| Compound | Symmetry | Functional | Cell volume per atom [A^3/atom] | observed |
|---|---|---|---|---|
| CdTiI6 | R3 | r2SCAN+D4 | 38 | - |
| potassium triiodide (KI3) | P4/mmm | DFT (r2SCAN) | 50 | - |
| KLi2MnF6 | P-1 | r2SCAN+U | 12 | - |
| CsYCdSe3 | Cmcm | DFT (PBE) | 33 | volume 30.91 Å³/atom (153 K, diffraction) |